Calculated properties

* ZrCr2 (space group I41/amd): DFT (r2SCAN) highest magnetic moment on any atom 2.66 Bohr magnetons, magnetization 0.00 T, spin polarization ratio at the Fermi energy (absolute value) 0.00 %, min(E_non-FM) − EFM -89 meV per magnetic atom
* monoclinic NaAg3Bi2Ni4V6O24 (space group C2/c): r²SCAN+U (remark: the magnetic order is undecided) highest magnetic moment on any atom 1.70 Bohr magnetons, magnetization 0.00 T, min(E_non-FM) − EFM -1 meV per magnetic atom
* tetragonal Li2PbNiO4 (space group P4122): r²SCAN+U highest magnetic moment on any atom 1.67 Bohr magnetons, magnetization 0.00 T, min(E_non-FM) − EFM -15 meV per magnetic atom
* β-V2O(PO4) (space group I41/amd): r²SCAN+U highest magnetic moment on any atom 1.92 Bohr magnetons, magnetization 0.65 T, spin polarization ratio at the Fermi energy (absolute value) 100 % [lab value: V2O(PO4) (C2/c): ordered moment 1.4 μB (single crystal, for V, 4 K, single-crystal neutron diffraction); VP0.5O2.5 (alloy, C2/c): saturation moment per atom 0.0675 μB (2 K, magnetisation)]
* tetragonal VMn7Co4Zn2Ga2 (space group P-42m): DFT (r2SCAN) highest magnetic moment on any atom 3.48 Bohr magnetons, magnetization 0.24 T, spin polarization ratio at the Fermi energy (absolute value) 75 %
* trigonal Rh11VO18 (space group P3): r²SCAN+U (remark: the magnetic order is undecided) highest magnetic moment on any atom 1.50 Bohr magnetons, magnetization 0.07 T, min(E_non-FM) − EFM 0.0 meV per magnetic atom
* cubic MnNiSn (space group F-43m): DFT (r2SCAN) highest magnetic moment on any atom 3.83 Bohr magnetons, magnetization 0.85 T, spin polarization ratio at the Fermi energy (absolute value) 17 %, min(E_non-FM) − EFM 86 meV per magnetic atom
* Sr3MgO (space group Pm-3m): r²SCAN+rVV10 (remark: the magnetic order is undecided) highest magnetic moment on any atom 0.08 Bohr magnetons, magnetization 0.03 T, spin polarization ratio at the Fermi energy (absolute value) 14 %